Formula & Symmetry & System & Functional & Energy of formation [eV/atom] & observed \\
\hline
chalcopyrite BeCN$_{2}$ & - & - & r2SCAN+rVV10 & -0.5 & - \\
Bi$_{2}$Na$_{3}$Sn & Cmcm, No. 63 & - & r²SCAN & -0.3 & - \\
CdHg$_{2}$Se$_{4}$Zn & I$\bar{4}$2m, No. 121 & - & r2SCAN+rVV10 & -0.5 & - \\
AsCuFSr & P4/nmm, No. 129 & - & r2SCAN+rVV10 & -2.0 & - \\
AgB$_{3}$HfMg & P$\bar{3}$m1, No. 164 & - & r²SCAN & -0.6 & - \\
AgBa$_{2}$LaO$_{12}$Ti$_{4}$ & Amm2, No. 38 & - & r2SCANh & -3.2 & - \\
iron monoxide & Ama2, No. 40 & - & r2SCAN+U & -1.4 & FeO (NaCl type, Fm-3m): formation enthalpy = -266 kJ/mol, or -1.38 eV/atom \\
Pb$_{2}$PoTe & R$\bar{3}$m, No. 166 & - & r2SCAN+rVV10 & -0.4 & - \\
HfN$_{2}$Ta & P6$_{3}$/mmc, No. 194 & - & r²SCAN & -1.5 & - \\
RuSiTi & Pnma, No. 62 & - & r²SCAN & -0.9 & - \\
La$_{2}$Ni$_{2}$O$_{12}$PbRu$_{2}$Sr & P1, No. 1 & - & r²SCAN & -2.1 & - \\
Ca$_{2}$O$_{4}$Pd & Pbam, No. 55 & - & r²SCAN & -2.1 & - \\
Ho$_{3}$S$_{4}$ & I$\bar{4}$3d, No. 220 & - & r²SCAN & -2.3 & - \\
NaO$_{6}$PbSbSn & R3, No. 146 & - & r2SCAN+rVV10 & -1.7 & - \\
Ba$_{2}$C$_{6}$N & P$\bar{3}$m1, No. 164 & - & r²SCAN & -0.3 & - \\
diantimony tritelluride & Pnma, No. 62 & non-spin-polarized & r2SCAN+rVV10 & -0.1 & Sb2Te3 (R-3m): formation enthalpy = -59.05 kJ/mol (powder, 298 K, EMF with glycerol electrolyte) \\